Simulation summary

Task: estimate the strained cells' levels (r2SCAN, without spin-orbit coupling) result for rhombohedral CdInSbTe in R3m.
Answer: deformation potential Ξ of the conduction band 6.4 eV

Task: estimate the r2SCAN+rVV10 result for monoclinic KAu(SO4)2 in C2/c.
Answer: ΔEf -1.37 eV per atom

Task: estimate the HSE06 result for rhombohedral SrAl2S4 in R-3m.
Answer: calculated band-gap energy 2.48 eV

Q: What does r2SCANh give for monoclinic Cu2In2Se3S in C2?
A: The calculated band-gap energy is 0.81 eV.
In experiments on CuInSe1.5S0.5 (alloy, I-42d), the band gap is 1.1 eV (film, 295 K, optical transmission).

Task: estimate the Boltzmann equation in r2SCAN, with Sr's mass set to 40.1 result for monoclinic Sr2ScSbO6 in P21/c (temperature: 300, mass of: Sr, mass: 40.1).
Answer: off-diagonal share of the phonon thermal conductivity at 300 K from r2SCAN Boltzmann transport with one atomic species assigned a different mass 14.86 %, four-phonon contribution to the total scattering rate of heat-carrying phonons at 300 K with one element's mass modified (BTE, r2SCAN) 15.0 %, Λ50 at 300 K (phonon BTE, r2SCAN, mass of one element changed) 15.7 nm, BTE-calculated LTC along the a axis at 300 K using r2SCAN with one element assigned a different mass 4.25 W/(m·K), b-axis lattice thermal conductivity at 300 K (BTE, r2SCAN) with the atomic mass of one element changed 4.54 W/(m·K) and phonon thermal conductivity in the c direction at 300 K from the BTE with r2SCAN force constants and one element assigned a different mass 4.01 W/(m·K)

Q: What does Boltzmann equation in r2SCAN, with Cd's mass set to 200.6 give for CdBeSe2 in I-42d (temperature: 300, mass of: Cd, mass: 200.6)?
A: The off-diagonal share of the phonon thermal conductivity at 300 K from r2SCAN Boltzmann transport with one atomic species assigned a different mass is 1.68 %, the four-phonon contribution to the total scattering rate of heat-carrying phonons at 300 K with one element's mass modified (BTE, r2SCAN) is 9.8 %, the Λ50 at 300 K (phonon BTE, r2SCAN, mass of one element changed) is 215.3 nm, the BTE-calculated LTC along the a axis at 300 K using r2SCAN with one element assigned a different mass is 5.82 W/(m·K), the b-axis lattice thermal conductivity at 300 K (BTE, r2SCAN) with the atomic mass of one element changed is 5.82 W/(m·K) and the phonon thermal conductivity in the c direction at 300 K from the BTE with r2SCAN force constants and one element assigned a different mass is 4.81 W/(m·K).

Q: What does G0W0@r2SCAN, with spin-orbit coupling where it matters, averaged at 300 K, over all directions give for monoclinic GeNb2O6 in C2/c?
A: The ⟨me*⟩ (G₀W₀) is 1.66 mₑ.

Q: What does rev-vdW-DF2 give for orthorhombic YAlC in Cmcm?
A: The ΔEf is -0.31 eV per atom.

Q: What does r²SCAN give for a (120)-oriented surface of β-Li3AsO4?
A: The surface formation energy is 0.57 J m⁻².

Q: What does r²SCAN give for Fe6Ga2B in P-62m?
A: The ΔEf is -0.14 eV per atom.

Task: estimate the r²SCAN result for AgZn2InPo4 in I-42m.
Answer: phonon mean-free-path at a normalised accumulated thermal conductivity of 0.5 at 300 K (Peierls–Boltzmann equation, r²SCAN) 69.9 nm and Γ_4ph/Γ_total of heat-carrying phonons at 300 K (r2SCAN, BTE) 30.7 %

Task: estimate the rev-vdW-DF2 result for monoclinic CsPN2 in C2/c.
Answer: ρ 4.08 g/cm^3 and energy relative to competing phases -20 meV per atom

Q: What does r²SCAN give for PbNb5Se8 in C2/m?
A: The spin polarization of the current (negative for minority spin) is 12 %, the smallest principal plasma frequency is 0.86 eV, the maximum directional plasma frequency ωp,max is 2.67 eV, the product of bulk resistivity and electron mean free path is 48.2 10⁻¹⁶ Ω m², the best-axis ρλ product is 23.6 10⁻¹⁶ Ω m² and the ρλ along the worst axis is 188.0 10⁻¹⁶ Ω m².

Task: estimate the r2SCAN+rVV10 result for Sc5Si2Te in I4/mcm.
Answer: largest atomic magnetic moment 0.45 μ_B, saturation magnetisation μ_0M_s 0.22 T, absolute spin polarisation at the Fermi level 42 % and energy gain of the FM state over the most stable alternative spin configuration 28 meV per magnetic atom

Task: estimate the r²SCAN result for triclinic Ca2V2O7 in P-1.
Answer: r2SCAN phonon thermal conductivity in the a direction at 300 K from Boltzmann transport theory 1.63 W/(m·K), phonon thermal conductivity along b at 300 K from r²SCAN Boltzmann transport calculations 1.24 W/(m·K), c-axis phonon thermal conductivity κph at T = 300 K (Boltzmann transport equation, r²SCAN meta-GGA) 1.41 W/(m·K), phonon mean-free-path at a normalised accumulated thermal conductivity of 0.5 at 300 K (Peierls–Boltzmann equation, r²SCAN) 5.0 nm, average lattice thermal conductivity κL at 300 K without isotope scattering (Boltzmann transport equation, r2SCAN) 1.43 W/(m·K) and Γ_4ph/Γ_total of heat-carrying phonons at 300 K (r2SCAN, BTE) 15.4 %

Task: estimate the r2SCAN, for the best-conducting or the mean polarisation result for tetragonal BaNb4O6 in P4/mmm (remark: above a zero of ε1 at 0.85 eV that is too damped to count).
Answer: lowest plasmon resonance energy (max-conductivity or avg. polarization) 13.40 eV